Computed values

Experiment gives Pd3Fe (Pm-3m) a formation enthalpy of -63.99 kJ/mol (high-temperature direct synthesis calorimetry). L12 Pd3Fe was studied in r2SCAN, where its formation energy from the elements equals -0.1 eV per atom.
Ag2GeBr4 (space group #8) was studied in HSE06, where its formation energy from the elements equals -0.5 eV per atom.